| Crystal | Space group | Case | Theory | Cell volume per atom [Å³ per atom] | expt. |
|---|---|---|---|---|---|
| Ga3AsSb2 | I-4m2, no. 119 | - | LDA | 25.9 | - |
| SrAl2Si2 (strontium aluminum silicide) | P-3m1, no. 164 | - | r2SCAN | 22.6 | - |
| Rb2PtCl4 (rubidium platinum chloride) | P4/mmm, no. 123 | +1% uniaxial deformation along [110] | MACE-MPA-0+D3(BJ) (machine-learned potential) | 32.0 | - |
| PbSnSSe | Amm2 | +0.8% uniaxial strain along [100] | vdW-DF-C09 | 26.0 | - |
| Cs2PbO3 (cesium lead oxide) | Cmc21, no. 36 | under 1 GPa pressure | PBEsol+D3 | 21.1 | - |
| Sr2MnNiO6 (strontium manganese nickel oxide) | P4/mmm, no. 123 | - | SevenNet-l3i5 (machine-learned potential) | 11.7 | - |
| NaTl | Fd-3m | +3% biaxial strain in the (110) plane | PBE | 29.5 | unstrained NaTl (Fd-3m): volume 26.19 Å³/atom (diffraction) |
| CdI2-type MgBr2 | - | - | LDA | 25.2 | - |
| AlB2As3 | P3m1 | +0.8% biaxial strain in the (0001) plane | r2SCAN+rVV10 | 17.4 | - |
| Cs4LiFeBr8 (cesium lithium iron bromide) | P4/mmm, no. 123 | (001) biaxial strain, ε = +3% | PBEsol | 44.1 | - |
| WZrS4 (tungsten zirconium sulfide) | P-6m2, no. 187 | - | PBE+D3(BJ) | 19.3 | - |
| MgZnSe2 | P63mc | - | PBE | 25.3 | - |